Computed values

crystal, space group, system, theory, result, lab value
monoclinic Ir₂RhTe₆(110) surface, C2/m, 7.9 Å thick, r2SCAN+D3(BJ), density of states within about 0.2 eV of the Fermi level 0.607 states/eV per atom, -
Fe3Ge, Fm-3m, -, DFT (PBEsol), density of states within about 0.2 eV of the Fermi level 0.762 states/eV per atom; mean Fermi velocity 2.707 10⁵ m/s; spin polarisation near the Fermi level -18.74 %; largest spin moment on one atom 2.566 μB, "Fe3Ge (Pm-3m): ordered moment 2.2 μB (for Fe, by magnetisation measurements)"
orthorhombic Nb₅Ti(100) surface, Cmmm, 4.6 Å thick, DFT (PBEsol), density of states within about 0.2 eV of the Fermi level 1.468 states/eV per atom, -
hexagonal AlSiY, P-62m, -, DFT (r2SCAN), density of states within about 0.2 eV of the Fermi level 0.297 states/eV per atom, -
Ni3Sn-type AlLa₃(0001) surface, P6₃/mmc, 5.4 Å thick, r2SCAN+SOC, density of states within about 0.2 eV of the Fermi level 1.253 states/eV per atom, -
rhombohedral C₄Ta₃Ti(11-20) surface, R-3m, 4.7 Å thick, optPBE-vdW, density of states within about 0.2 eV of the Fermi level 0.653 states/eV per atom, -
tetragonal MoNb₂(001) surface, I4/mmm, 4.9 Å thick, MS-B86bl, density of states within about 0.2 eV of the Fermi level 0.764 states/eV per atom, -
tetragonal N₄V₃W₃, P4mm, -, rev-vdW-DF2, density of states within about 0.2 eV of the Fermi level 0.455 states/eV per atom, -
monoclinic CGaTi₃, C2/m, -, DFT-LDA, density of states within about 0.2 eV of the Fermi level 0.839 states/eV per atom, -
orthorhombic Ge₆Nb₂Ti(001) surface, C222, 20.3 Å thick, DFT (r2SCAN), density of states within about 0.2 eV of the Fermi level 0.556 states/eV per atom, -
monoclinic MnMo₂V₆(010) surface, C2/m, 8.5 Å thick, r2SCAN+rVV10, density of states within about 0.2 eV of the Fermi level 0.980 states/eV per atom, -
WInO4, Cmmm, "(010) surface, 7.0 Å film", hybrid DFT (HSE06), density of states within about 0.2 eV of the Fermi level 0.356 states/eV per atom, -